Computed values

Compound	Space group	System	measured	Functional	Remark	Result
tetragonal Nb3Mn	P4/nmm, no. 129	-	-	PBEsol+SOC	not the ground state	N(E) within ~0.2 eV of EF 1.504 states/eV per atom; maximum site-projected spin moment 2.716 μB; largest magnitude of the atomic orbital moment μL 0.011 μB
trigonal Sn2WSe4Te2	P3m1, no. 156	-	-	TM	-	N(E) within ~0.2 eV of EF 0.244 states/eV per atom
orthorhombic ordered Ta0.75Nb0.25	Cmcm, no. 63	-	-	hybrid DFT (HSE06)	-	N(E) within ~0.2 eV of EF 1.045 states/eV per atom
hexagonal chromous sulfide	P63/mmc, no. 194	(0001)-plane biaxial strain: -1.2%	unstrained CrS (C2/c): ordered moment 3.4 μB (for Cr, 77 K)	WC	-	N(E) within ~0.2 eV of EF 0.624 states/eV per atom; avg. Fermi velocity vF 3.129 10⁵ m/s; maximum site-projected spin moment 2.301 μB
orthorhombic Mg4Sn3	Immm, no. 71	sheared by +3.6% between the [100] and [010] axes	-	r2SCAN+SOC	-	N(E) within ~0.2 eV of EF 0.368 states/eV per atom
cubic K2TaAlO6	Fm-3m, no. 225	uniaxial ε_[001] = -4.5%, ε⊥ = 0	-	DFT (r2SCAN)	-	N(E) within ~0.2 eV of EF 0.574 states/eV per atom; elastic strain energy 27.06 meV/atom; uniaxial normal stress (compression negative) -17.75 GPa
IrPtNi2Al4	I4mm	+1.5% uniaxial strain along [110]	-	HSE12s+SOC	-	N(E) within ~0.2 eV of EF 0.289 states/eV per atom
monoclinic V2Au	C2/m, no. 12	(100)-plane biaxial strain: +1%	-	DFT (r2SCAN)	-	N(E) within ~0.2 eV of EF 0.942 states/eV per atom; elastic strain energy 2.126 meV/atom; mean in-plane stress σ∥ (positive = tensile) 2.368 GPa
tetragonal Y4Ir3Au	P4/mmm, no. 123	-	-	DFT (r2SCAN)	doubtful	N(E) within ~0.2 eV of EF 0.390 states/eV per atom
tetragonal Ti5WV4	P4/mmm, no. 123	at 4 GPa	-	DFT-PBEsol	-	N(E) within ~0.2 eV of EF 1.984 states/eV per atom; Hill shear modulus 28.33 GPa; modulus of elasticity (Hill average) 80.55 GPa; C11 214.7 GPa; C12 147.6 GPa; C13 152.0 GPa
hexagonal zirconium disilicide	P6422, no. 181	in the TaSi2 lattice	-	HSE12s	-	N(E) within ~0.2 eV of EF 0.320 states/eV per atom
tetragonal Hf3Ni	I4/mmm, no. 139	-	-	TM	-	N(E) within ~0.2 eV of EF 1.161 states/eV per atom
tetragonal HfCoGa5	P4/mmm, no. 123	-	-	hybrid DFT (HSE06)	-	N(E) within ~0.2 eV of EF 0.298 states/eV per atom
hexagonal TiAgAl	P63/mmc, no. 194	-	-	hybrid DFT (HSE06)	-	N(E) within ~0.2 eV of EF 0.674 states/eV per atom; Hill shear modulus 63.59 GPa; modulus of elasticity (Hill average) 162.0 GPa; C11 232.2 GPa; C12 81.51 GPa; C13 64.68 GPa
monoclinic Mn3FeB3C	Pm, no. 6	(001) plane strained biaxially by +2.4%, remaining dimensions unchanged	-	TASK	-	N(E) within ~0.2 eV of EF 0.305 states/eV per atom; spin polarization near the Fermi level 18.72 %; maximum site-projected spin moment 2.898 μB
tetragonal ScMnNS	P4/mmm, no. 123	-	-	r2SCAN+SOC	-	N(E) within ~0.2 eV of EF 0.222 states/eV per atom; maximum site-projected spin moment 4.133 μB; largest magnitude of the atomic orbital moment μL 0.004 μB
orthorhombic Ni2Pd4Ge3	Amm2, no. 38	-	-	DFT-PBEsol	-	N(E) within ~0.2 eV of EF 0.320 states/eV per atom
tetragonal NbRh2Fe	P4/mmm, no. 123	-	-	MS1	-	N(E) within ~0.2 eV of EF 0.715 states/eV per atom; avg. Fermi velocity vF 3.148 10⁵ m/s; spin polarization near the Fermi level -50.35 %; maximum site-projected spin moment 2.979 μB
YIrIn	C2/m	-	-	DFT (r2SCAN)	-	N(E) within ~0.2 eV of EF 0.464 states/eV per atom; Hill shear modulus 30.90 GPa; modulus of elasticity (Hill average) 82.77 GPa; Poisson's ratio (Voigt–Reuss–Hill average) 0.340; longitudinal acoustic velocity (polycrystalline average) 3.589 km/s; isotropic aggregate VS 1.769 km/s
rocksalt tantalum(IV) carbide	Fm-3m, no. 225	-	-	DFT-PBEsol	-	N(E) within ~0.2 eV of EF 0.305 states/eV per atom; avg. Fermi velocity vF 9.788 10⁵ m/s
SrCuSb	P4/nmm	-	SrCuSb (P63/mmc): longitudinal speed of sound 4.24 km/s (at room temperature, by ultrasonic pulses, on a polycrystal), transverse speed of sound 2.5 km/s (polycrystal, 295 K, ultrasonic pulse), Debye temperature 279 K (polycrystal, from elastic constants, from room-temperature ultrasonic sound velocities)	DFT-PBEsol	-	N(E) within ~0.2 eV of EF 0.175 states/eV per atom; Poisson's ratio (Voigt–Reuss–Hill average) 0.263; longitudinal acoustic velocity (polycrystalline average) 3.826 km/s; isotropic aggregate VS 2.168 km/s; elastic-constant Debye temperature TD 246.3 K
Ti2VSe6	C2/m	on the lattice of Mo2VSe6	-	rev-vdW-DF2	doubtful: a missing or small moment may come from starting with too little spin, or none	N(E) within ~0.2 eV of EF 0.614 states/eV per atom
hexagonal YCoGe	P63/mmc, no. 194	-	-	PBEsol+SOC	-	N(E) within ~0.2 eV of EF 0.898 states/eV per atom
monoclinic TaPCl	Cm, no. 8	(001)-plane biaxial strain: -1%	-	DFT (LDA)	-	N(E) within ~0.2 eV of EF 0.337 states/eV per atom
rhombohedral Co3Ni4	R3, no. 146	sheared by +4.5% between the [1-100] and [0001] axes	-	DFT-PBEsol	-	N(E) within ~0.2 eV of EF 1.133 states/eV per atom; spin polarization near the Fermi level -71.36 %; maximum site-projected spin moment 1.635 μB; elastic strain energy 7.022 meV/atom; σ_shear 4.807 GPa
tetragonal Mn2NiGaN	P4/mmm, no. 123	-	-	r2SCAN-L	-	N(E) within ~0.2 eV of EF 0.495 states/eV per atom; spin polarization near the Fermi level -13.23 %; maximum site-projected spin moment 1.974 μB
MgPt5Al2	I4/mmm	-	-	DFT-PBEsol	-	N(E) within ~0.2 eV of EF 0.325 states/eV per atom
BaLaTi2O6	P4/mmm	at 10 GPa	-	DFT (r2SCAN)	-	N(E) within ~0.2 eV of EF 0.254 states/eV per atom
tetragonal gadolinium copper oxide	I4/mmm, no. 139	-	-	DFT (r2SCAN)	-	N(E) within ~0.2 eV of EF 0.099 states/eV per atom; spin polarization near the Fermi level -4.07 %; maximum site-projected spin moment 6.847 μB
LuIn2	P6/mmm	-	-	WC	-	N(E) within ~0.2 eV of EF 0.404 states/eV per atom; avg. Fermi velocity vF 6.232 10⁵ m/s
Mg2ZrAu	I4/mmm	-	-	DFT-PBEsol	-	N(E) within ~0.2 eV of EF 0.404 states/eV per atom
hexagonal Ga2GeN	P63/mmc, no. 194	at 6 GPa	-	DFT-PBEsol	-	N(E) within ~0.2 eV of EF 0.330 states/eV per atom